Simulation summary

PET-MAD-S 1.6 (machine-learned potential) predicts that spinel Hf$_{3}$N$_{4}$ has an atomic volume of 13.1 Å^3/atom. Measurements on Hf3N4 (I-43d) find a volume of 10.75 Å³/atom (diffraction). GGA-PBE predicts that cubic NaSrLaWO$_{6}$ in F$\bar{4}$3m has an atomic volume of 15.7 Å^3/atom. r2SCAN+rVV10 predicts that Mo (at a pressure of 10 GPa) has an atomic volume of 15.1 Å^3/atom. In experiments on Mo (Im-3m) at ambient pressure, the volume is 15.59 Å³/atom (diffraction). PET-OMat-S (machine-learned potential) gives trigonal Ga$_{2}$AlP$_{3}$ in P3m1 (under uniaxial strain of +1.2% in the [1$\bar{1}$00] direction) an atomic volume of 21.0 Å^3/atom. Stillinger-Weber (force field) predicts that trigonal ordered Cd$_{0.5}$Hg$_{0.5}$Se in P3m1 has an atomic volume of 27.9 Å^3/atom. SevenNet-0 (machine-learned potential) predicts that In6AlAs7 in I-4m2 has an atomic volume of 28.7 Å^3/atom. LDA gives trigonal ordered CdS$_{0.75}$Se$_{0.25}$ in P3m1 an atomic volume of 25.2 Å^3/atom. EAM (force field) predicts that tetragonal CoAl$_{2}$ in I4/mmm has an atomic volume of 15.2 Å^3/atom. GGA-PBE gives BaSrTiRuO6 in P4mm (-0.75% biaxial strain in the (110) plane) an atomic volume of 12.6 Å^3/atom. GFN1-xTB (tight binding) gives VN in P63/mmc an atomic volume of 7.7 Å^3/atom. In experiments on VN (Fm-3m), the volume is 8.77 Å³/atom (diffraction). GGA-PBE predicts that Ge3SiC2 in P3m1 (at 3 GPa) has an atomic volume of 14.9 Å^3/atom. r²SCAN gives monoclinic In$_{8}$N$_{7}$P in Cm an atomic volume of 16.7 Å^3/atom. PET-OMAD-S (machine-learned potential) gives trigonal Al$_{6}$P$_{5}$N in P31m (biaxial ε$_{∥}$ = -1.2%, (0001) plane) an atomic volume of 18.0 Å^3/atom. GGA-PBEsol predicts that C11b MoSi$_{2}$ (at a pressure of 3 GPa) has an atomic volume of 13.1 Å^3/atom. Experiment gives MoSi2 (I4/mmm) at ambient pressure a volume of 13.42 Å³/atom (diffraction). SevenNet-0 (machine-learned potential) gives olivine LiMgPO$_{4}$ an atomic volume of 10.4 Å^3/atom. In experiments on it, the volume is 10.05 Å³/atom (diffraction). GGA-PBEsol gives cubic VO in Pm$\bar{3}$m an atomic volume of 9.7 Å^3/atom. Experimentally, VO (Fm-3m) has a volume of 8.57 Å³/atom (diffraction).